Calculated properties

hybrid DFT (HSE06) run on tetragonal Mn₂GeSn (space group No. 123) (remark: not the ground state; doubtful: it includes the strain energy of another functional's geometry) finished: enthalpy of formation = 0.51 eV per atom
EAM (force field) run on trigonal Fe-Co-Pd compound Fe₂Co₉Pd (space group No. 156) finished: polycrystalline shear modulus in the Voigt-Reuss-Hill approximation = 54.48 GPa, polycrystalline Young's modulus (Hill) = 147.5 GPa, elastic modulus C11 = 236.6 GPa, elastic modulus C12 = 152.2 GPa, elastic modulus C13 = 108.1 GPa, elastic modulus C33 = 306.9 GPa
r2SCAN+D3(BJ) run on triclinic AlPTe₂Se₂ (space group No. 1) finished: atomic volume = 29.2 Å^3/atom
SOGGA run on CrPd6Au2 (space group C2/m) (remark: not the ground state) finished: net spin moment = 0.36 μ_B/atom
SCAN run on monoclinic hafnium tetrachloride (space group No. 13), (001) biaxial strain, ε∥ = +2%, ε⊥ = 0 finished: average electron effective mass = 2.81 mₑ
DFT (r2SCAN) run on tetragonal Cs₂GeCl₃Br (space group No. 107), using the Cs₂SnCl₃Br cell parameters finished: hole conductivity effective mass (directional harmonic mean) = 0.395 mₑ
DFT (PBEsol) run on tetragonal Sc-Li-In compound ScLiIn₂ (space group No. 123) finished: enthalpy of formation = -0.45 eV per atom
SCAN run on wurtzite gallium phosphide finished: average electron effective mass = 0.19 mₑ; vs measured: GaP (F-43m): electron mass = 0.35 m_e (298 K)
PET-MAD-S 1.6 (machine-learned potential) run on KBaHgBi (space group F-43m) finished: polycrystalline shear modulus in the Voigt-Reuss-Hill approximation = 14.04 GPa, polycrystalline Young's modulus (Hill) = 34.85 GPa, elastic modulus C11 = 40.35 GPa, elastic modulus C12 = 13.42 GPa, elastic modulus C44 = 14.44 GPa, Hill-averaged Poisson ratio = 0.241
HSEsol run on Cs2LuScS4 (space group R-3m) finished: calculated min. direct gap = 3.439 eV
SOGGA run on monoclinic magnesium indium hafnium nitride MgIn₂HfN₄ (space group No. 10) finished: atomic volume = 11.7 Å^3/atom
PET-MAD-S 1.6 (machine-learned potential) run on monoclinic barium silver chloride BaAgCl₆ (space group No. 12) finished: lowest optical-branch frequency at the BZ center (negative for an imaginary mode) = 42.34 cm⁻¹
DFT (PBEsol) run on orthorhombic potassium sodium tantalum oxide KNaTa₂O₆ (space group No. 38), (100) biaxial strain, ε = +1.5% (remark: doubtful) finished: avg. NN distance rNN = 2.091 Å
DFT (PBEsol) run on monoclinic Ag₂SiTe₃ (space group No. 8) finished: enthalpy of formation = 0.06 eV per atom
MS-PBEl run on C20H12N4NiS8 (space group P-1), at 4 GPa finished: near-Fermi-level density of states (DOS, window half-width ≈ 0.4 eV) = 0.090 states/eV per atom, spin polarization ratio near the Fermi energy = -13.13 %, largest on-site spin moment = 0.251 μB
hybrid DFT (HSE06) run on In2HfBr2I4 (space group C2/m), -1.5% biaxial strain in the (100) plane finished: calculated E_gap = 2.73 eV
DFT (PBEsol) run on orthorhombic calcium palladium silicide CaPdSi₃ (space group No. 65), using the CaNiSi₃ cell parameters finished: near-Fermi-level density of states (DOS, window half-width ≈ 0.2 eV) = 0.329 states/eV per atom
rev-vdW-DF2 run on monoclinic molybdenum vanadium telluride Mo₂VTe₆ (space group No. 12) finished: a-axis lattice constant = 17.47 Å, length of lattice vector b = 3.452 Å, unit-cell edge length c = 8.106 Å, theoretical density = 7.203 g cm⁻³, avg. NN distance rNN = 2.709 Å, ∠(a, c) of the conventional cell = 108.0 °
mBEEF run on Ba2IrNiO6 (space group Fm-3m) finished: net spin moment = 0.50 μ_B/atom
TPSS run on Hf2ZrW3N6 (space group P-62m) finished: enthalpy of formation = -0.93 eV per atom
hybrid DFT (HSE06) run on palmierite-type strontium orthovanadate, (101̄0) biaxial strain, ε = +2% finished: a-axis lattice constant = 5.592 Å, unit-cell edge length c = 20.46 Å, theoretical density = 4.347 g cm⁻³, avg. NN distance rNN = 1.889 Å, minimum first-shell distance around O = 1.688 Å, longest O–neighbour distance in the first coordination sphere = 1.712 Å; vs measured: unstrained Sr3V2O8 (R-3m): a = 5.62, c = 20.113 Å (powder, 295 K, X-ray diffraction)
DFT (LDA) run on FePdB2 (space group Imma), spins ferromagnetic finished: near-Fermi-level density of states (DOS, window half-width ≈ 0.4 eV) = 0.555 states/eV per atom, spin polarization ratio near the Fermi energy = -38.72 %, largest on-site spin moment = 0.761 μB
rev-vdW-DF2 run on monoclinic tungsten arsenide WAs₄ (space group No. 15) finished: near-Fermi-level density of states (DOS, window half-width ≈ 0.2 eV) = 0.261 states/eV per atom
rev-vdW-DF2 run on rhombohedral Bi₄Se₃Te₃ (space group No. 160), +1.6% axial strain in the [112̄0] direction finished: atomic volume = 31.9 Å^3/atom